How well do first-principles methods describe Sc3Co2Ge3 (Cmcm)?

### Volume
| source | value | notes |
|---|---|---|
| expt. | 16.76 Å³/atom | diffraction |
| PBEsol | 15.93 Å³/atom | calculated |
| PBE | 16.58 Å³/atom | calculated |
| r2SCAN+rVV10 | 16.32 Å³/atom | calculated |
| MACE-MPA-0 (machine-learned potential) | 16.39 Å³/atom | calculated |
| r2SCAN | 16.47 Å³/atom | calculated |